Q: What does WC give for MgZnSeTe (space group Pmm2) (+1.5% biaxial strain in the (001) plane, other dimensions held)?
A: The lowest optical phonon at the zone centre (negative if imaginary) is 60.09 cm⁻¹.

Task: estimate the r2SCAN result for rocksalt tantalum(IV) carbide (under biaxial strain of -2.4% in the (001) plane).
Answer: density of states within about 0.2 eV of the Fermi level 0.292 states/eV per atom, mean Fermi velocity 10.23 10⁵ m/s and mean in-plane stress, positive in tension -22.41 GPa

Q: What does MACE-MPA-0 (machine-learned potential) give for IrNiSi4 (space group R-3m, rhombohedral)?
A: The volume is 15 Å³/atom.

Task: estimate the PBEsol result for Sc5In2N7 (space group C2/m, monoclinic).
Answer: formation energy -1.4 eV/atom

Task: estimate the PET-OMat-S (machine-learned potential) result for Ag2Cu2In3Sn (space group Pmm2, orthorhombic) (remark: without LO-TO splitting).
Answer: highest zone-center phonon 167 cm-1

Q: What does PBE give for ordered PtGe0.25Si0.75 (space group Pm, monoclinic) (uniaxial strain ε = +1.6% along [010])?
A: The volume is 16 Å³/atom.

Q: What does HSE06@PBE give for InAl5P6 (space group P3m1, trigonal)?
A: The calculated band gap is 2.1 eV.

Task: estimate the PBE result for an atomically thin sheet of nickel monoselenide (biaxial in-plane strain ε = +1%).
Answer: work function 4.6 eV

Task: estimate the PBEsol0 result for Ti2SnO6 (space group C222).
Answer: calculated band gap 5.8 eV

Q: What does PBE give for V2S2SeTe (space group P3m1)?
A: The density of states within about 0.2 eV of the Fermi level is 0.562 states/eV per atom, the spin polarisation near the Fermi level is -57.74 % and the largest spin moment on one atom is 1.248 μB.

Q: What does PBEsol give for an atomically thin sheet of ZrSSe (remark: doubtful)?
A: The hole mass (harmonic mean over directions) is 1.605 m_e.

Q: What does PBEsol give for carborundum (space group P3m1, trigonal) (remark: without LO-TO splitting)?
A: The highest zone-center phonon is 925 cm-1.
In the lab, SiC (3-layer polytype, F-43m) shows a highest zone-centre phonon of 795 cm⁻¹ (Raman).